First-principles data

At the DFT-PBEsol level, SrTiSb in #139 shows a formation energy of -0.6 eV/atom. According to DFT (r2SCAN), VCrMnGe in #216 (remark: doubtful) has a lattice constant a of 5.828 Å, a density of 7.733 g/cm³ and a mean distance to the nearest neighbour of 2.524 Å. According to PET-OMAD-S (machine-learned potential), Ir2HgGa in #221 has a transverse speed of sound in a polycrystal of 1.797 km/s and an elastic Debye temperature of 243.4 K. According to DFT-PBEsol, NbCo3Ti2 in #123 has a formation energy of -0.3 eV/atom. According to MGGAC, Sc4Zr2Al2SiC in #139 (-3.6% uniaxial strain parallel to [100]) has a density of states within about 0.2 eV of the Fermi level of 0.432 states/eV per atom. At the r2SCAN+D3(BJ) level, delafossite CuScO2 in #166 shows a volume of 13 Å³/atom. When it is measured, the volume is 12.75 Å³/atom (diffraction). According to rev-vdW-DF2, SnZnSeTe in #186 has a formation energy of -0.3 eV/atom. At the DFT (r2SCAN) level, marcasite-type RuN2 shows a volume of 9 Å³/atom. At the rVV10 level, CH3PbNO in #62 shows a formation energy of 0.0 eV/atom. At the r2SCAN+rVV10 level, Rh2NiCuAl4 in Amm2 shows a density of states within about 0.2 eV of the Fermi level of 0.364 states/eV per atom. According to DFT-PBEsol, Ag2Te in Cmcm has a shear modulus (Hill average) of 11.15 GPa, a Young's modulus (Hill average) of 29.88 GPa, a Poisson's ratio (Hill average) of 0.340, a longitudinal speed of sound in a polycrystal of 2.460 km/s, a transverse speed of sound in a polycrystal of 1.210 km/s and an elastic Debye temperature of 138.4 K. Experimentally, Ag2Te (α, monoclinic, P21/c) has a Debye temperature of 150 K (80 K). According to hybrid DFT (HSE06), MnP-type WP in Pnma (remark: doubtful: it includes the strain energy of another functional's geometry) has a formation energy of -0.4 eV/atom. At the DFT (r2SCAN) level, Ir3Pt2Al5 in #123 (+1% (001) biaxial strain) (remark: doubtful) shows an energy relative to the unstrained cell of 1.905 meV/atom. At the DFT-PBEsol level, RhPt5Ag4 in P4/mmm (remark: without LO-TO splitting) shows a highest zone-center phonon of 217 cm-1. According to mBEEF, SnHgSeTe in I-4m2 (remark: doubtful: it includes the strain energy of another functional's geometry) has a formation energy of -0.1 eV/atom. At the r2SCANh level, A-type La2O3 shows a volume of 16 Å³/atom. As measured, La2O3 (Ia-3) has a volume of 18.62 Å³/atom (diffraction).